At the PBEsol+SOC level, a sheet of Hf3 Se4 Te4 Ti1 shows a D(E) averaged from about 0.2 eV below to about 0.2 eV above E$_{F}$ of 0.268 states/eV per atom.

According to r²SCAN, L12 Ag3Au (Pm-3m) has a softest optical mode frequency at q = 0 (negative if unstable) of 96.46 1/cm.

According to PBE+D3(BJ), Mg1 O2 Sn1 (P4mm) has a cell length a of 3.865 Å, a lattice constant c of 4.578 Å, a mass density of 4.249 g cm⁻³, a mean nearest-neighbour (NN) spacing of 2.055 Å, a minimum first-shell coordination distance d$_{min}$ of O of 2.001 Å and a longest O bond length in the first coordination shell of 2.220 Å.

According to GGA-PBE, ZrTaTi2Si4 (Pmm2) (at 9 GPa) has a D(E) averaged from about 0.2 eV below to about 0.2 eV above E$_{F}$ of 0.504 states/eV per atom.

According to GGA-PBE, B1 lanthanum monoarsenide (remark: doubtful) has a D(E) averaged from about 0.2 eV below to about 0.2 eV above E$_{F}$ of 0.099 states/eV per atom.

At the r²SCAN level, a sheet of S3 Se1 Ti2 (on the lattice of Hf2S3Se) shows a mean nearest-neighbour (NN) spacing of 2.435 Å, a thickness between the outermost atoms of 2.768 Å and a ⟨d⟩ from the Ti site to its 6 NNs of 2.513 Å.

At the HSE06@PBE level, Al1 Ga1 N2 (P3m1) (+2% biaxial strain in the (0001) plane, other dimensions held) shows a computed smallest valence-to-conduction band gap at the same k-point of 3.868 eV.

At the SCAN level, Ba1 S3 Sn2 (Cmcm) (remark: doubtful: it includes the strain energy of another functional's geometry) shows an E$_{form}$ of -0.6 eV atom⁻¹.

According to SCAN, Co1 Ir1 Si2 (Pmn2$_{1}$) (remark: doubtful: it includes the strain energy of another functional's geometry) has an E$_{form}$ of -0.6 eV atom⁻¹.

At the GGA-PBE level, BaSrZr2S6 (P-6m2) (on the lattice of BaSrTi2S6) shows a mean nearest-neighbour (NN) spacing of 2.690 Å and a ⟨d⟩ from the Zr site to its 6 NNs of 2.524 Å.

According to PBE+D3(BJ), bismuth oxyselenide (I4/mmm) (+4.5% uniaxial strain along [001]) has a softest optical mode frequency at q = 0 (negative if unstable) of 39.64 1/cm.

Measurements on Al0.75Ga0.25N (alloy, wurtzite, P63mc) find a band gap of 5.25 eV (film, 300 K, deep-UV photoluminescence). According to HSE, GaAl3N4 (P-43m) (at 8 GPa) has a computed bandgap of 4.7 eV.

According to Stillinger-Weber (force field), a sheet of Mo1 Te4 W1 (-1.6% biaxial strain in its plane) (remark: without LO-TO splitting) has a maximum zone-center phonon frequency (no LO-TO splitting) of 315 1/cm.

According to r²SCAN, Ge2 Pt5 Si3 (C2/m) has an E$_{form}$ of -0.4 eV atom⁻¹.

At the GGA-PBEsol level, O1 P1 Y1 Zn1 (R$\bar{3}$m) shows a mean atomic volume of 16 Å³/atom.

At the GLLB-SC level, a sheet of Bi1 Br6 In1 (+1.2% biaxial strain in its plane) shows a computed bandgap of 4.8 eV.